Compound  Symmetry  Case  Functional  Remark  Calculated band gap [eV]  expt.
PtCu2  I4/mmm  -  rev-vdW-DF2  -  0.00  -
WMoO6  Pm, no. 6  -  HSE06@PBE  -  2.95  -
Ga3Al5Sb2As6  Cm  -  PBE+D3  -  0.73  -
CuPt-ordered GaAlAs2  R3m, no. 160  -  HSE06@PBE  -  1.32  -
SbGaSe2Te  R3m, no. 160  sheet, 1 layer  LDA  doubtful: the gap is so narrow that the bands may be crossed or inverted  0.05  -
TlGa3Ge4Te4  Cm, no. 8  -  PBE+D3  -  0.00  -
NbMoAs2  Imm2, no. 44  -  LDA  -  0.00  -
tetragonal ZrO2  -  (100) face, 7.2 Å film  r²SCAN  -  4.02  bulk ZrO2 (tetragonal, P42/nmc): band gap = 5.8 eV
PbS  -  (001) film, about 15 Å thick  HSE  -  1.11  -
3R-NbS2  -  sheet, 3 layers  LDA  -  0.00  bulk NbS2 (phase not stated): band gap = 0 eV (a metal, no gap)
zinc-blende GaN  F-43m  (110) surface, 9.5 Å film  HSE06@PBE  -  2.83  bulk GaN (zincblende, F-43m): band gap = 3.3 eV (0 K, direct)
HfZrO4  P21  -  GGA-PBE  -  3.73  -
scheelite-type ZrSiO4  -  (101) face, 12.9 Å film  HSE06@PBE  -  5.64  bulk ZrSiO4 (body-centred tetragonal, I41/amd): band gap = 6.5 eV (approximate)
Ba4SnPbO8  P2/m, no. 10  -  HSE06@PBE  -  2.64  -
HfSTe  -  sheet  r²SCAN  -  0.00  -
Bi2O2Se  I4/mmm, no. 139  -  GLLB-SC  -  1.55  -
Sr2SeS  P4/mmm  -  LDA  -  2.37  -
InP  -  (110) film, about 8 Å thick, with Al for the outermost In  GGA-PBE  -  0.00  -
Li4Mn3FeAs4O16  Pm, no. 6  -  HSE  not the ground state  2.49  -
AlGa3N4  Cm, no. 8  -  HSE06@PBE  -  3.49  AlGa3N4 (alloy, P63mc): band gap = 3.95 eV (film, 106 nm, 300 K, spectroscopic ellipsometry)
Cs2Pb2I5Br  I4/mmm, no. 139  -  GGA-PBE  -  1.50  -
LiMg2Sn  Cm  (010) surface, 8.1 Å film  LDA  -  0.00  -
Ru3Ni  Pmmm, no. 47  (110) face, 6.5 Å film  GGA-PBEsol  -  0.00  -
InGaSb2  P3m1, no. 156  -  optB88-vdW  -  0.00  Ga0.5In0.5Sb (alloy, F-43m): band gap = 0.43 eV
GaSc3SeTe5  Pm, no. 6  -  LDA  -  0.00  -
HfTiV2O8  P1, no. 1  -  HSEsol  -  1.93  -
β-Ga2O3  C2/m, no. 12  -  GGA-PBE  -  2.03  band gap = 4.9 eV (bulk)
alpha-Sn  Fd-3m, no. 227  (001) face, 6.5 Å film, hydrogen-capped  PBE+D3(BJ)  -  1.37  bulk Sn (α, Fd-3m): band gap = 0.0 eV (0 K)
CoSbO4  Imma, no. 74  (110) face, 4.2 Å film  vdW-DF  -  0.46  -
BaSnPCl  R3m, no. 160  sheet, 4 layers  LAK  -  0.00  -
SrPbTiSnO6  R3m, no. 160  -  HSE  -  4.33  -
1T-RhTe2  P-3m1  -  GGA-PBE  -  0.00  RhTe2 (pyrite type, Pa-3): band gap = 0 eV (a metal, no gap)